Computed values

crystal	space group	case	expt.	method	remark	result
luzonite Ga3AlAs4	No. 215	biaxially strained by +2.4% in the (001) plane	-	mBJ	-	harmonic average of the effective mass of holes over crystal directions 0.191 m_e
GaAlP2	P3m1	-	-	PBE	doubtful	CBM effective mass 0.15 m_e
CdZnTe2	No. 156	biaxially strained by -1.6% in the (0001) plane	-	rSCAN	-	computed lowest direct bandgap 1.093 eV
ZnSiSb2	No. 160	-	-	PBE+D3(BJ)	-	density 5.101 g/cc; average nearest-neighbor distance ⟨dNN⟩ 2.579 Å; a-axis length 4.279 Å; lattice parameter c 20.75 Å; average of the 3 shortest interatomic distances from the Zn site 2.549 Å
Hf3ZrN2	Amm2	-	-	PET-OMAD-S (machine-learned potential)	-	Hill-averaged shear modulus GH 83.21 GPa; polycrystalline Young's modulus (Hill) 216.7 GPa
MgSnO2	No. 11	under uniaxial strain of +1% in the [010] direction, other dimensions fixed	-	PBEsol	-	harmonic average of the effective mass of holes over crystal directions 1.189 m_e; strain energy 0.195 meV atom⁻¹; uniaxial stress (tension positive) 0.721 GPa
Ga2PSb	No. 115	biaxially strained by -1.2% in the (001) plane	-	PBE	-	εzz (z normal to the (001) plane) 0.962 %
MgZnO2	No. 156	under uniaxial strain of -2.25% in the [11-20] direction, other dimensions fixed	-	PBE	-	CBM effective mass 0.28 m_e
SnTeO4	No. 65	-	-	rSCAN	-	harmonic average of the effective mass of holes over crystal directions 0.627 m_e
BaCaTi2O6	No. 123	biaxially strained by +4.5% in the (001) plane	-	PBEsol	-	a-axis length 4.094 Å; lattice parameter c 7.631 Å; density 4.792 g/cc; average nearest-neighbor distance ⟨dNN⟩ 2.132 Å; smallest first-neighbour distance of calcium 2.729 Å; longest center-to-vertex distance in the Ca coordination polyhedron 2.895 Å
wolfram	-	-	longitudinal speed of sound = 5174 m/s, transverse speed of sound = 2.887 km/s (293 K, annealed), Debye temperature = 310 K (bcc, 298 K)	GFN1-xTB (tight binding)	-	longitudinal wave speed cL in a polycrystal 5.152 km/s; transverse acoustic velocity vT in polycrystalline form 2.820 km/s; θD from elastic constants 363.5 K
Ga2BAs3	No. 44	biaxially strained by -2% in the (010) plane	-	PBE	-	strain energy 9.256 meV atom⁻¹; mean in-plane stress σ∥ (positive = tensile) -3.667 GPa
Ga2AlPAs2	No. 5	biaxially strained by +2.25% in the (001) plane	-	MACE-MPA-0 (machine-learned potential)	-	strain energy 7.428 meV atom⁻¹; mean in-plane stress σ∥ (positive = tensile) 2.236 GPa
Zn3S2Se	P3m1	-	-	HSE06@PBE	-	computed lowest direct bandgap 2.586 eV
Zr2V3N5	No. 166	-	-	MACE-MPA-0 (machine-learned potential)	-	lowest q = 0 optical phonon frequency ν_opt (minus sign if imaginary) 89.79 cm^-1
Cu3Se2	No. 113	biaxially strained by +1% in the (001) plane	unstrained Cu3Se2 (P-421m): volume = 17.54 Å³/atom (diffraction)	PET-MAD-S 1.6 (machine-learned potential)	-	mean atomic volume 17.5 Å³/atom
GaAl4As5	No. 82	-	-	GFN1-xTB (tight binding)	-	lowest q = 0 optical phonon frequency ν_opt (minus sign if imaginary) 79.92 cm^-1
HfZr4C2P3	No. 166	-	-	PBEsol	-	mean atomic volume 15.7 Å³/atom
TaSi4C5	P3m1	-	-	GFN1-xTB (tight binding)	-	mean atomic volume 11.8 Å³/atom
orthorhombic strontium tin oxide	No. 62	under uniaxial strain of +2% in the [010] direction, other dimensions fixed	-	PBE	-	average nearest-neighbor distance ⟨dNN⟩ 2.191 Å; smallest first-neighbour distance of strontium 2.538 Å; longest center-to-vertex distance in the Sr coordination polyhedron 2.905 Å
germanium monoselenide	No. 194	-	GeSe (orthorhombic, Pnma): density = 5.6 g/cm³ (298 K)	rev-vdW-DF2	-	density 5.485 g/cc; average nearest-neighbor distance ⟨dNN⟩ 2.847 Å; a-axis length 3.904 Å; lattice parameter c 6.953 Å; minimum Ge–neighbor distance d_min 2.847 Å
indium(II) sulfide	No. 58	P21/c starting geometry	density = 5.18 g/cm³, a = 4.443, b = 10.642, c = 3.94 Å (diffraction, on the paper's own axes)	r²SCAN	-	density 4.904 g/cc; average nearest-neighbor distance ⟨dNN⟩ 2.525 Å; unit cell dimension b 10.65 Å; lattice parameter c 3.961 Å; minimum In–neighbor distance d_min 2.525 Å
CuInSe2	P-4m2	-	CuInSe2 (I-42d): volume = 24.24 Å³/atom (diffraction)	r²SCAN	-	mean atomic volume 24.6 Å³/atom
tetragonal lanthanum oxide fluoride	-	under uniaxial strain of -3.6% in the [110] direction, other dimensions fixed	-	MACE-MPA-0 (machine-learned potential)	-	strain energy 13.41 meV atom⁻¹; uniaxial stress (tension positive) -7.449 GPa
MnIrB2P2	No. 1	pressure: 4 GPa	-	PBEsol	doubtful: the cells may differ in a second way, such as a distortion that only some of them made, so their differences needn't come from the stated change	longest center-to-vertex distance in the Ir coordination polyhedron 2.150 Å; volume strain εV -2.284 %
MgAg6Cl8	No. 225	-	-	PBEsol	-	bulk modulus K 47 GPa
ZnGeO2	No. 8	-	-	LDA	doubtful: it includes the strain energy of another functional's geometry	ΔHf -1.35 eV atom⁻¹
LaAgTa2O7	No. 119	-1% strain applied along the [110] axis	-	PBE	-	average transverse strain 0.363 %
Ge3Si	No. 115	-	-	HSE06@PBE	-	computed lowest direct bandgap 1.191 eV
WMoSeTe3	No. 156	pressure: 1 GPa	-	HSE06@PBE	-	computed bandgap 0.97 eV
WMoS2Te2	No. 187	biaxially strained by +0.8% in the (0001) plane	-	rVV10	without LO-TO splitting	highest-frequency Γ mode without LO–TO splitting 402 cm^-1
In2O3	Pnma	-	In2O3 (cubic bixbyite, Ia-3): band gap = 2.7 eV (single crystal, photoemission)	HSE06@PBE	-	computed bandgap 0.58 eV